When Cu1 Mn1 Sb1 (space group I-4m2) is calculated with PBEsol, the a is 4.241 Å, the cell parameter along the c axis is 5.936 Å, the ρ is 7.473 g/cm³ and the average nearest-neighbour interatomic distance is 2.588 Å.
When Magnéli phase V5O9 (space group P-1) (+1.6% biaxial strain in the (001) plane) is calculated with PBEsol, the a is 5.525 Å, the lattice parameter b is 7.088 Å, the cell parameter along the c axis is 8.220 Å, the ρ is 4.737 g/cm³, the average nearest-neighbour interatomic distance is 1.879 Å and the shortest center-to-vertex distance in the V coordination polyhedron is 1.802 Å. In experiments on V5O9 (P-1), a = 5.467, b = 7.007 Å (X-ray diffraction, on the paper's own axes).
When Ce3 Ga1 (space group Pm-3m) (at 1 GPa) is calculated with LDA, the a is 4.453 Å, the ρ is 9.215 g/cm³, the average nearest-neighbour interatomic distance is 3.149 Å, the shortest center-to-vertex distance in the Ga coordination polyhedron is 3.149 Å, the longest Ga–neighbour distance in the first coordination sphere is 3.149 Å and the relative volume change is -1.365 %.
We ran PBEsol on N4 Sn3 (space group I-43d) (at 20 GPa) and found that its a is 6.800 Å, its ρ is 8.708 g/cm³ and its average nearest-neighbour interatomic distance is 2.075 Å. When N4 Sn3 (γ, spinel, Fd-3m) at ambient pressure is measured, the density is 7.42 g/cm³.
We ran r2SCAN on Mg1 Se3 Zn2 (space group Imm2) (+1.5% uniaxial strain along [001]) and found that its a is 4.041 Å, its lattice parameter b is 12.14 Å, its cell parameter along the c axis is 5.855 Å, its ρ is 4.531 g/cm³, its average nearest-neighbour interatomic distance is 2.474 Å and its shortest center-to-vertex distance in the Se coordination polyhedron is 2.459 Å.
When Ir1 Ni1 O6 Sr2 (space group I4/m) is calculated with PBE, the a is 5.554 Å, the cell parameter along the c axis is 8.031 Å, the ρ is 7.001 g/cm³ and the average nearest-neighbour interatomic distance is 2.088 Å.
When N3 Sc2 Y1 (space group I4/mmm) (+1.6% biaxial strain in the (001) plane) is calculated with r2SCAN, the a is 3.353 Å, the cell parameter along the c axis is 13.80 Å, the ρ is 4.727 g/cm³, the average nearest-neighbour interatomic distance is 2.228 Å, the shortest center-to-vertex distance in the Y coordination polyhedron is 2.371 Å and the longest Y–neighbour distance in the first coordination sphere is 2.380 Å.
We ran PBEsol on CaCu5-type LaNi5 and found that its a is 4.914 Å, its cell parameter along the c axis is 3.918 Å, its ρ is 8.761 g/cm³, its average nearest-neighbour interatomic distance is 2.489 Å, its shortest center-to-vertex distance in the La coordination polyhedron is 2.837 Å and its longest La–neighbour distance in the first coordination sphere is 3.143 Å. Experimentally, LaNi5 (P6/mmm) has a = 5.017, c = 3.987 Å (quoted from Buschow and van Mal) and a density of 8.27 g/cm³ (CaCu5 type, from unit cell).
When Cl2 Cu1 Na1 (space group P3m1) is calculated with PBE, the a is 4.056 Å, the cell parameter along the c axis is 6.838 Å, the ρ is 2.684 g/cm³ and the average nearest-neighbour interatomic distance is 2.433 Å.
When Pt1 Ru1 (space group P-6m2) (+1.5% biaxial strain in the (11-20) plane) is calculated with r2SCAN, the a is 2.776 Å, the cell parameter along the c axis is 4.472 Å, the ρ is 16.72 g/cm³, the average nearest-neighbour interatomic distance is 2.716 Å, the shortest center-to-vertex distance in the Pt coordination polyhedron is 2.716 Å and the longest Pt–neighbour distance in the first coordination sphere is 2.776 Å.
When Ag1 Co6 Ni1 (space group P-6m2) is calculated with PBEsol, the a is 5.053 Å, the cell parameter along the c axis is 4.050 Å, the ρ is 9.645 g/cm³ and the average nearest-neighbour interatomic distance is 2.447 Å.
When Al2PSb (space group P3m1) (-1.5% uniaxial strain along [11-20]) is calculated with r2SCAN, the a is 4.101 Å, the cell parameter along the c axis is 6.802 Å, the ρ is 3.500 g/cm³, the average nearest-neighbour interatomic distance is 2.449 Å, the shortest center-to-vertex distance in the Sb coordination polyhedron is 2.583 Å and the longest Sb–neighbour distance in the first coordination sphere is 2.663 Å.
We ran PBE on ZrTa2HfN4 (space group Cmmm) (at 3 GPa) and found that its a is 6.321 Å, its lattice parameter b is 8.949 Å, its cell parameter along the c axis is 3.166 Å, its ρ is 12.76 g/cm³, its average nearest-neighbour interatomic distance is 2.222 Å and its average nearest-neighbor distance at the 6-coordinate Hf site is 2.208 Å.
When Co11 Cu1 O16 (space group P2/m) is calculated with PBE+U, the a is 5.785 Å, the lattice parameter b is 5.761 Å, the cell parameter along the c axis is 8.161 Å and the angle β between the conventional lattice vectors a and c is 90.40 deg.
We ran PBE on C1 Hf3 N3 Zr1 (space group I4mm) and found that its a is 4.582 Å, its cell parameter along the c axis is 9.193 Å, its ρ is 11.71 g/cm³ and its average nearest-neighbour interatomic distance is 2.275 Å.
We ran r2SCAN on In2Ga4As5Sb (space group P3m1) (-2% uniaxial strain along [11-20]) and found that its a is 4.160 Å, its cell parameter along the c axis is 20.62 Å, its ρ is 5.473 g/cm³, its average nearest-neighbour interatomic distance is 2.516 Å, its shortest center-to-vertex distance in the In coordination polyhedron is 2.586 Å and its longest In–neighbour distance in the first coordination sphere is 2.715 Å.
We ran PBEsol on Fe1 S4 Ti2 (space group C2/m) (+2% biaxial strain in the (001) plane) and found that its a is 12.48 Å, its lattice parameter b is 3.385 Å, its cell parameter along the c axis is 5.639 Å, its ρ is 4.403 g/cm³, its average nearest-neighbour interatomic distance is 2.306 Å and its shortest center-to-vertex distance in the S coordination polyhedron is 2.241 Å. As measured, Fe1 S4 Ti2 (C2/m) has a = 12.943, b = 3.437, c = 5.953 Å (powder, on the paper's own axes). As measured, unstrained Fe1 S4 Ti2 (heideite, C2/m) has a density of 3.95 g/cm³.
When Ni3 Pd1 Si6 (space group R-3m) is calculated with PBE, the a is 3.727 Å and the cell parameter along the c axis is 34.12 Å.
When Al1 In1 O3 (space group Cm) (-1% biaxial strain in the (010) plane) is calculated with PBE, the a is 12.18 Å, the lattice parameter b is 3.196 Å, the cell parameter along the c axis is 5.908 Å, the ρ is 5.521 g/cm³, the average nearest-neighbour interatomic distance is 1.903 Å and the shortest center-to-vertex distance in the O coordination polyhedron is 1.780 Å.
We ran PBE+D3(BJ) on Mo1 Se4 Ti1 (space group P-6m2) (+2% uniaxial strain along [0001]) and found that its a is 3.351 Å, its cell parameter along the c axis is 12.72 Å, its ρ is 6.173 g/cm³, its average nearest-neighbour interatomic distance is 2.541 Å, its shortest center-to-vertex distance in the Ti coordination polyhedron is 2.540 Å and its longest Ti–neighbour distance in the first coordination sphere is 2.540 Å.
When B2 Fe2 Mn1 Pd1 (space group Cmm2) (+3% biaxial strain in the (100) plane) is calculated with PBEsol, the a is 4.193 Å, the lattice parameter b is 7.569 Å, the cell parameter along the c axis is 7.407 Å, the ρ is 8.327 g/cm³, the average nearest-neighbour interatomic distance is 2.188 Å and the shortest center-to-vertex distance in the Fe coordination polyhedron is 2.126 Å.
When Si2 Sn1 (space group P3m1) is calculated with PBE, the a is 4.147 Å, the cell parameter along the c axis is 10.19 Å, the ρ is 3.828 g/cm³ and the average nearest-neighbour interatomic distance is 2.490 Å.
We ran PBE+D3(BJ) on Mo3 Se8 Ta1 (space group Imm2) (+0.5% biaxial strain in the (010) plane) and found that its a is 3.335 Å, its lattice parameter b is 25.15 Å, its cell parameter along the c axis is 5.780 Å, its ρ is 7.538 g/cm³, its average nearest-neighbour interatomic distance is 2.543 Å and its shortest center-to-vertex distance in the Ta coordination polyhedron is 2.568 Å.
When Al1 As1 In2 P2 (space group P3m1) (at 2 GPa) is calculated with PBEsol, the a is 4.065 Å, the cell parameter along the c axis is 10.00 Å, the ρ is 4.564 g/cm³, the average nearest-neighbour interatomic distance is 2.467 Å and the average nearest-neighbor distance at the 4-coordinate P site is 2.484 Å.